In the lab, GeF4 (I-43m) at ambient pressure shows a volume of 16.50 Å³/atom (diffraction). GeF4 (space group I-43m) (pressurized to 2 GPa) was studied in r2SCAN+rVV10, where its average volume per atom equals 13.0 Å^3/atom.

PtSiS (space group Pca2_1) (pressurized to 5 GPa) was studied in r2SCAN-L, where its average volume per atom equals 16.0 Å^3/atom.

Within DFT-r2SCAN, the scandium aluminum nitride ScAlN2 (space group Amm2) is found to have an average volume per atom of 10.0 Å^3/atom.

Ru2Al3 (space group P-3m1) was studied in r2SCAN+rVV10, where its average volume per atom equals 15.2 Å^3/atom.

Within DFT-HSE06, MgHg2ZnTe3S (space group Cm) is found to have an average volume per atom of 30.5 Å^3/atom.

Measurements on PbS (Fm-3m) find a volume of 26.15 Å³/atom (diffraction). Within LAK, galena (PbS) (space group Fm-3m) is found to have an average volume per atom of 28.4 Å^3/atom.

Within DFT-PBEsol, MgTlCl3 (space group Pm-3m) is found to have an average volume per atom of 23.9 Å^3/atom.

the lead zinc selenide Pb3ZnSe4 (space group Amm2) was studied in DFT-r2SCAN, where its average volume per atom equals 28.4 Å^3/atom.

the Zn-Rh-In compound ZnRh2In (space group Fm-3m) was studied in r2SCAN+SOC, where its average volume per atom equals 14.9 Å^3/atom.

the Ca-Zr-Ir compound CaZr2Ir2 (space group I4/mmm) (biaxially strained by -3% in the (001) plane) was studied in mBEEF, where its average volume per atom equals 21.4 Å^3/atom.

SiH3Br (space group Pmn2_1) was studied in HSE06+D3, where its average volume per atom equals 19.7 Å^3/atom.

MgCd2SeTe2 (space group P3m1) was studied in MACE-MPA-0 (machine-learned potential), where its average volume per atom equals 33.6 Å^3/atom.

the lanthanum palladium silicide La2Pd2Si (space group Immm) was studied in PET-OMAD-S (machine-learned potential), where its average volume per atom equals 21.5 Å^3/atom.

Ca2BeSbBi (space group Cmc2_1) was studied in PET-OMAD-S+D3(BJ) (machine-learned potential), where its average volume per atom equals 24.9 Å^3/atom.

the Zn-Pt-Ga compound Zn3PtGa4 (space group P4/mmm) was studied in vdW-DF2 (remark: doubtful: it relaxed to a cell whose proportions differ from the given one's by over 8%), where its average volume per atom equals 21.5 Å^3/atom.

Within rMS-RPBEl, VInF3 (space group Pm-3m) is found to have an average volume per atom of 15.4 Å^3/atom.

Within DFT-PBEsol, the cadmium zinc indium oxide CdZnIn4O8 (space group R3m) is found to have an average volume per atom of 13.2 Å^3/atom.

SnGeSe4 (space group C2) was studied in DFT-r2SCAN, where its average volume per atom equals 30.4 Å^3/atom.

Y2VPO8 (space group I-4m2) was studied in DFT-r2SCAN, where its average volume per atom equals 12.7 Å^3/atom.

the vanadium niobium phosphide VNbP2 (space group Pmc2_1) was studied in DFT-PBEsol, where its average volume per atom equals 14.4 Å^3/atom.

the Pt-Ni compound Pt7Ni2 (space group P-31m) was studied in r2SCAN+rVV10, where its average volume per atom equals 14.4 Å^3/atom.

Within DFT-r2SCAN, the Ti-Nb-Ir compound Ti3Nb3Ir2 (space group R32) is found to have an average volume per atom of 16.3 Å^3/atom.

the Sr-Mg-Zn-Ga compound SrMgZn2Ga (space group Imm2) was studied in r2SCAN+SOC, where its average volume per atom equals 21.9 Å^3/atom.

the calcium aluminum sulfide CaAl2S4 (space group R-3m) was studied in vdW-DF3-opt2, where its average volume per atom equals 22.2 Å^3/atom.